Computed values

crystal; space group; case; measured; functional; remark; result
ordered Al0.5In1.5S3; R3, #146; neutral interstitial hydrogen, 30-atom cell, from the pure elements; -; TPSS; doubtful: it includes the strain energy of another functional's geometry; formation energy 1.42 eV
α-ZrSi; Pnma, #62; (010) slab, 5.7 Å film; -; PBE; -; density of states within about 0.2 eV of the Fermi level 0.421 states/eV per atom
ZrO2; P42/nmc; (100) surface, 7.1 Å film; ZrO2 (tetragonal, P42/nmc): mean surface energy 0.9 J/m² (powder, nanostructure, surface enthalpy, nanocrystalline, area from XRD crystallite size, oxide melt solution calorimetry); LDA; -; surface energy 1.39 J/m2
Ir-Co compound IrCo2; Immm, #71; -; -; PBEsol; doubtful; "density of states within about 0.2 eV of the Fermi level 1.443 states/eV per atom; mean Fermi velocity 2.813 10⁵ m/s"
InGaScAlO6; Cm, #8; -; -; PBE; -; "density 4.777 g/cm³; mean distance to the nearest neighbour 1.912 Å; lattice constant a 12.89 Å; lattice constant b 3.225 Å; lattice constant c 6.061 Å; β of the conventional cell 103.4 °"
YGa2; P6/mmm; (11-20) surface, 12.7 Å film; -; r2SCAN; -; work function 4.39 eV
Nb2CN; C2/m, #12; -; -; r2SCAN; -; density of states within about 0.2 eV of the Fermi level 0.343 states/eV per atom
SnSi2CGe2; P3m1, #156; (11-20) slab, 3.8 Å film; -; LDA; -; electron affinity 4.53 eV
TiSnS2Se2; P3m1; neutral Se vacancy (next to 3 Ti), 24-atom cell; -; LDA; -; "calculated widest gap near the Fermi level 0.251 eV; calculated gap between filled and empty levels 0.000 eV"
Sc3InN4; P4/mmm; (110) surface, 9.1 Å film; -; HSE06+D3(BJ)-ATM; -; calculated smallest direct gap 2.013 eV
Ge2Sb2Te5; Cm; -; -; AM05; -; calculated gap between filled and empty levels 0.000 eV
3R-TaS2; R3m; -; -; r2SCAN; -; "density of states within about 0.2 eV of the Fermi level 0.707 states/eV per atom; mean Fermi velocity 2.836 10⁵ m/s"
SnSeS; Imma, #74; (110) slab, 13.3 Å film; SnSeS (alloy, P-3m1): band gap 1.59 eV (nanostructure, diffuse reflectance); revPBE+D3(BJ); -; calculated band gap 0.54 eV
niobium tin selenide (NbSn2Se6); -; atomically thin sheet; -; PBE; -; density of states within about 0.4 eV of the Fermi level 0.316 states/eV per atom
Pd-Li compound Pd3Li; Pm-3m, #221; (111) slab, 9.0 Å film; -; PBE; -; "mean distance to the nearest neighbour 2.715 Å; distance between the film's outermost nuclei 6.756 Å; shortest distance between two atoms 2.703 Å"
PtTe2; P-3m1; (10-10) surface, 7.0 Å film; -; PBE; doubtful: it includes the strain energy of another functional's geometry; surface energy 0.33 J/m2